Task: estimate the r2SCAN meta-GGA result for Sc$_3$PdAl$_3$Ge$_2$ (P$\bar{6}$2m).
Answer: E$_f$ -0.84 eV atom⁻¹

Q: What does r2SCAN0 give for Ca$_7$Hg(O$_2$)$_8$ (P1)?
A: The E$_f$ is -1.83 eV atom⁻¹.

Q: What does r2SCAN meta-GGA give for Cu$_2$As (P4/nmm)?
A: The E$_f$ is 0.01 eV atom⁻¹.

Q: What does r2SCAN+rVV10 give for GST124 (R3m)?
A: The E$_f$ is -0.10 eV atom⁻¹.
Experimentally, GeSb2Te4 (phase not stated) has a formation enthalpy of -92 kJ/mol.

Q: What does r2SCAN+rVV10 give for Pr$_3$GeCl$_3$ (I4$_1$32)?
A: The E$_f$ is -1.97 eV atom⁻¹.

Q: What does r2SCAN meta-GGA give for Mo2F (Pbcn)?
A: The E$_f$ is -0.17 eV atom⁻¹.

Task: estimate the r2SCAN meta-GGA result for Rh$_2$Be$_2$Zn (P4/mbm).
Answer: E$_f$ -0.61 eV atom⁻¹

Q: What does r2SCAN meta-GGA give for Sc$_5$Te$_3$ (P6$_3$/mcm)?
A: The E$_f$ is -0.92 eV atom⁻¹.

Q: What does r2SCAN+rVV10 give for scheelite-type hafnium germanate?
A: The E$_f$ is -2.92 eV atom⁻¹.

Task: estimate the r2SCAN+rVV10 result for AgCuIn$_2$S$_4$ (I$\bar{4}$).
Answer: E$_f$ -0.59 eV atom⁻¹

Q: What does r2SCAN+rVV10 give for orthorhombic platinum monogermanide?
A: The E$_f$ is -0.47 eV atom⁻¹.
When PtGe (Pnma) is measured, the formation enthalpy is -91 kJ/mol (by direct synthesis calorimetry).

Q: What does r2SCAN+rVV10 give for Heusler Ni$_2$NbGa?
A: The E$_f$ is -0.37 eV atom⁻¹.

Task: estimate the r2SCAN+rVV10 result for PdGaSn (F$\bar{4}$3m).
Answer: E$_f$ -0.40 eV atom⁻¹

Task: estimate the r2SCAN meta-GGA result for Zr$_2$Co$_3$Ni$_4$ (Fmmm).
Answer: E$_f$ -0.32 eV atom⁻¹

Q: What does r2SCAN+rVV10 give for Pt$_6$Si$_5$ (P2$_1$/m)?
A: The E$_f$ is -0.70 eV atom⁻¹.

Task: estimate the r2SCAN meta-GGA result for Pd$_2$AgH$_2$ (I4/mmm).
Answer: E$_f$ -0.07 eV atom⁻¹

Q: What does r2SCAN meta-GGA give for Pd12Au6Sn (R-3)?
A: The E$_f$ is -0.19 eV atom⁻¹.

Q: What does r2SCAN meta-GGA give for YTa3N6 (P21/m)?
A: The E$_f$ is -1.28 eV atom⁻¹.

Q: What does r2SCAN+rVV10 give for Sc$_8$TiN$_6$ (R$\bar{3}$)?
A: The E$_f$ is -1.77 eV atom⁻¹.

Task: estimate the r2SCAN+rVV10 result for ThWGe$_2$ (Pnma).
Answer: E$_f$ -0.33 eV atom⁻¹

Task: estimate the r2SCAN+rVV10 result for BaBiSe$_3$ (P2$_1$2$_1$2$_1$).
Answer: E$_f$ -1.23 eV atom⁻¹

Q: What does r2SCAN+rVV10 give for Na$_6$LiBa$_2$ (C2/m)?
A: The E$_f$ is 0.01 eV atom⁻¹.

Q: What does r2SCAN+rVV10 give for Li2SnN2 (P-3m1)?
A: The E$_f$ is -0.43 eV atom⁻¹.

Task: estimate the r2SCAN meta-GGA result for Ti8W2Os (C2/m).
Answer: E$_f$ -0.14 eV atom⁻¹